Formula & Space group & Case & Method & Remark & Result & observed \\
\hline
ordered Ge₀.₅Si₂.₅N₄ & Pm & - & DFT-PBE & - & calculated maximum bandgap in the neighbourhood of the Fermi energy 4.083 eV; calculated electronic gap between occupied and empty levels 4.083 eV & - \\
alpha-Si₃N₄ & - & - & hybrid DFT (HSE06) & - & calculated maximum bandgap in the neighbourhood of the Fermi energy 6.064 eV; calculated electronic gap between occupied and empty levels 6.064 eV & optical gap = 5.6 eV (powder, diffuse reflectance edge) \\
Ga₂Al₄PAs₅ & Cm & neutral As-on-Al antisite defect (site 4 of 4), 36-atom supercell & HSE06@PBE & - & calculated maximum bandgap in the neighbourhood of the Fermi energy 0.717 eV; calculated electronic gap between occupied and empty levels 0.717 eV & - \\
yttrium indium vanadium oxide (YInV₂O₈) & I4̄ & neutral vanadium vacancy (site 2 of 2), 24-atom supercell & PBEsol+U & doubtful & calculated maximum bandgap in the neighbourhood of the Fermi energy 1.281 eV & - \\
ordered Ge₁.₅Si₁.₅N₄ & Pm & neutral N vacancy (site 2 of 8), 28-atom supercell & DFT-PBE & - & calculated maximum bandgap in the neighbourhood of the Fermi energy 1.094 eV; calculated electronic gap between occupied and empty levels 0.000 eV & - \\
low-temperature Li₃AsO₄ & - & N substituting for O (site 3 of 3), sublattice concentration 1/16 & HSE06@PBE & doubtful & calculated maximum bandgap in the neighbourhood of the Fermi energy 2.590 eV & - \\
B₂NP & R3m & Si substituting for P, sublattice concentration 1/7 & mBJ & doubtful & calculated maximum bandgap in the neighbourhood of the Fermi energy 0.614 eV & - \\
ScInN2 & P2/m & - & DFT-PBE & - & calculated maximum bandgap in the neighbourhood of the Fermi energy 1.615 eV; calculated electronic gap between occupied and empty levels 1.615 eV & - \\
Na₆Cl₅Br & C2/m & neutral Cl vacancy (site 1 of 3), 36-atom supercell & r2SCAN+D4 & - & calculated maximum bandgap in the neighbourhood of the Fermi energy 3.810 eV; calculated electronic gap between occupied and empty levels 0.634 eV & - \\
Sn2GeSi7 & Cm & B substituting for Si (site 4 of 7), 7.14% B & AM05 & - & calculated maximum bandgap in the neighbourhood of the Fermi energy 0.218 eV; calculated electronic gap between occupied and empty levels 0.000 eV & - \\
PbSi₃C₄ & P3m1 & Ta substituting for Pb, sublattice concentration 1/4 & DFT-PBEsol & - & calculated maximum bandgap in the neighbourhood of the Fermi energy 0.714 eV; calculated electronic gap between occupied and empty levels 0.000 eV & - \\
cubic RbMgH₃ & - & neutral H vacancy, 40-atom supercell & DFT (LDA) & - & calculated maximum bandgap in the neighbourhood of the Fermi energy 1.713 eV; calculated electronic gap between occupied and empty levels 0.000 eV & - \\
ordered Sc₀.₄In₀.₂Al₀.₄N & R3m & - & DFT (r2SCAN) & - & calculated maximum bandgap in the neighbourhood of the Fermi energy 1.707 eV; calculated electronic gap between occupied and empty levels 1.707 eV & - \\
defect chalcopyrite HgGa₂Se₄ & - & - & HSE06@PBE & - & calculated maximum bandgap in the neighbourhood of the Fermi energy 1.781 eV; calculated electronic gap between occupied and empty levels 1.781 eV & band gap = 1.95 eV (single crystal, photoelectric measurements) \\
AlBN2 & P3m1 & neutral B-on-Al antisite (site 2 of 2), under -2% of biaxial strain in the (0001) plane (on the ordered crystal's own axes), 32-atom cell & HSE06@PBE & - & calculated maximum bandgap in the neighbourhood of the Fermi energy 4.921 eV; calculated electronic gap between occupied and empty levels 4.921 eV & - \\
InAl4Sb5 & Cm & Sn substituting for Sb (site 5 of 5), 1 in 15 & r2SCAN+D3(BJ) & - & calculated maximum bandgap in the neighbourhood of the Fermi energy 1.029 eV; calculated electronic gap between occupied and empty levels 0.000 eV & - \\